Calculated properties

FrAlTe$_2$ (#194) by HSE06 → V/N 34.2 Å^3/atom
Co$_2$MnIn (#225) by PET-OMat-S (machine-learned potential) (remark: without LO-TO splitting) → maximum zone-center phonon frequency (no LO-TO splitting) 238 cm-1
B$_2$NP (#31) by OFR2 → harmonic average of the effective mass of holes over crystal directions 0.369 mₑ
Si$_5$C (#156) by MACE-MPA-0 (machine-learned potential) → V/N 17.0 Å^3/atom
Ba$_2$MgIn$_3$ (#8) by HSE06 → elastic-constant Debye temperature T$_D$ 206.9 K
MgCd3S2Se2 (R3m), +2% biaxial strain in the (0001) plane by DSH → calculated smallest valence-to-conduction band gap at the same k-point 1.557 eV
ordered Ga$_{0.4}$Al$_{0.6}$P$_{0.8}$As$_{0.2}$ (#44), pressurized to 2 GPa by RS-DDH → calculated smallest valence-to-conduction band gap at the same k-point 2.235 eV
rock-salt TiN (#225), +1.5% (001) biaxial strain, out-of-plane dimension fixed by optPBE-vdW → ρ$_{0λ}$ within the basal plane 6.318 10⁻¹⁶ Ω m², ρλ figure of merit for c-axis transport 6.122 10⁻¹⁶ Ω m², total energy per atom referenced to zero strain 8.810 meV per atom, ⟨σ$_∥$⟩ (tension positive) 9.519 GPa
Mg$_4$PdAl (#97) by r2SCAN → intrinsic resistivity at 300 K 8.3 μΩ-cm
RuCuBi$_2$O$_6$ (#146) by LDA (remark: not the ground state) → density of states within about 0.2 eV of the Fermi energy 0.749 states/eV per atom, spin polarisation of the electronic states near the Fermi level -5.16 %, largest atomic spin magnetic moment 0.327 μ_B
ZnCd$_2$Se$_3$ (#156), -1% uniaxial deformation along [0001] by HSE06 → calculated smallest valence-to-conduction band gap at the same k-point 1.616 eV, total energy per atom referenced to zero strain 0.620 meV per atom, uniaxial stress (tension positive) -0.730 GPa [expt.: unstrained ZnCd2Se3 (alloy, P63mc): band gap 1.99 eV (295 K, photoluminescence)]
hexagonal InTi4SiC2 (P-6m2, no. 187) by r2SCAN → calculated bandgap energy 0.00 eV
CsTlZrBr$_6$ (#146) by rVV10 → V/N 33.6 Å^3/atom
MgFePt2 (P4/mmm) by rVV10 → incompressibility 151 GPa
YTiGe (#129) by r2SCAN+SOC → enthalpy of formation -0.80 eV/atom
Sr$_2$Ge (#225), uniaxial [111] strain of -1.5%, laterally clamped by PBEsol → calculated smallest valence-to-conduction band gap at the same k-point 0.216 eV